ScZr2Si (I-4m2) was studied in HSE06 hybrid DFT, where its calculated VBM–CBM gap equals 0.00 eV.
scheelite-type ScVO4 (I41/a) (+0.75% biaxial strain in the (001) plane) was studied in r2SCANh, where its cell volume per atom equals 10.4 Å^3/atom. As measured, unstrained ScVO4 (I41/amd) has a volume of 11.79 Å³/atom (296 K, diffraction).
Within TM, ordered Y2Hf0.5Zr0.5N3 (C2/m) (-2.4% biaxial strain in the (001) plane) is found to have a DOS within ~0.4 eV of EF of 0.187 states/eV per atom.
Sr2Au2ZnSi5 (Amm2) was studied in r2SCAN meta-GGA, where its DOS within ~0.2 eV of EF equals 0.348 states/eV per atom.